Calculated properties

crystal & space group & system & method & average volume per atom [Å³/atom] & observed \\
\hline
LaYAl$_{4}$ & F$\bar{4}$3m & - & DFT-LDA & 20 & - \\
1T-NiTe$_{2}$ & - & -0.75% biaxial strain parallel to (10$\bar{1}$0) & DFT-LDA & 22 & unstrained NiTe2 (P-3m1): volume = 22.94 Å³/atom (diffraction) \\
MgO & - & +2% biaxial strain parallel to (001) & GGA-PBE & 10 & unstrained MgO (Fm-3m): volume = 9.35 Å³/atom (300 K, diffraction) \\
YCu & Pm$\bar{3}$m & - & rSCAN & 21 & - \\